First-principles data

Formula, Space group, System, Functional, Remark, Computed band gap [eV], expt.
Sr3Zn3BiAs2H3, R3, -, DD-r2SCANH, -, 1.92, -
ScHf₃N₂S₂, P3m1, -, rev-vdW-DF2, -, 0.00, -
Ta₂FeCoNi₄ intermetallic, Cmmm, -, LDA, -, 0.00, -
antifluorite Mg₂Si, -, -, WC, doubtful: the gap is so narrow that the bands may be crossed or inverted, 0.12, band gap = 0.77 eV (cubic)
tin silicide SnSi₅, P3m1, -1.5% biaxial strain in the (0001) plane, HSE06, -, 0.40, -
Rh₂CoAl₄ intermetallic, R-3m, -, PBEsol+DMFT, -, 0.00, -
magnesium zirconium nitride MgZrN₂, I4₁/amd, -, HSE06, -, 1.61, -
strontium tungsten oxide Sr₂WO₅, C2/c, -, HSE06, -, 3.84, "Sr2WO5 (Pna21): band gap = 4.0 eV (powder, UV-vis diffuse reflectance)"